Crystal, Symmetry, System, Theory, Remark, "Calculated direct gap E_g,dir [eV]", observed
WMo2S3Se3, Cm, "sheet, 2 layers", HSE06@PBE, -, 2.073, -
Al2O3, R-3, "(11-20) surface, 4.8 Å film", HSE06@PBE, -, 5.254, "bulk Al2O3 (α (sapphire), R-3c): band gap 8.8 eV"
CsCl-type potassium iodide, -, "(110)-oriented surface, 9.2 Å film", GGA-PBE, -, 2.969, "bulk KI (rocksalt, Fm-3m): band gap 6.3 eV (80 K, direct, Γ15(3/2)-Γ1 interband threshold, optical absorption)"
NbCoPb, F-43m, "(110) surface, 10.6 Å film", GGA-PBEsol, doubtful: the gap is so narrow that the bands may be crossed or inverted, 0.026, -
MgZn₂O₃ (magnesium zinc oxide), Imm2, -, PBE0@PBE, -, 3.983, "MgZn2O3 (alloy, P63mc): band gap 3.99 eV (film, optical transmission)"
Sn3SiGe2C6, Cm, -, HSE06@PBE, -, 2.413, -
Al₂PAs, R3m, "(11-20)-oriented surface, 7.9 Å film", HSEsol, -, 2.188, -
Cu2O, Pn-3m, "(111) surface, 9.8 Å film", HSE03, -, 1.636, "bulk Cu2O (cuprite, Pn-3m): band gap 2.0 eV"
MgZnO₂ (magnesium zinc oxide), P3m1, "(11-20)-oriented surface, 8.2 Å film", r²SCAN, -, 2.639, "MgZnO2 (alloy, P63mc): band gap 4.5 eV (film)"
galena (lead sulfide), Fm-3m, -, GGA-PBEsol, -, 0.199, "smallest direct gap 0.41 eV (rocksalt, 300 K, direct)"
rock-salt sodium chloride, -, "(001)-oriented surface, 11.2 Å film", PBE0@PBE, -, 7.132, bulk NaCl (Fm-3m): band gap 8.81 eV
Tl₂ZnGeSe₄, I-42m, "(100)-oriented surface, 7.9 Å film", HSE06@PBE, -, 1.464, -
α-quartz-type beryllium fluoride, -, "(0001)-oriented surface, 10.4 Å film", GGA-PBE, -, 6.866, -
In₃PAsSb, Cm, "(010)-oriented surface, 6.5 Å film", GGA-PBEsol, -, 0.764, -
InGaSeTe, Cm, "two-dimensional structure, 2 layers", PBE+D3(BJ), -, 0.978, -
BaZrO3, I4/mcm, -, PBE0@PBE, -, 5.745, "BaZrO3 (cubic perovskite, Pm-3m): smallest direct gap 4.89 eV (UV-visible transmittance)"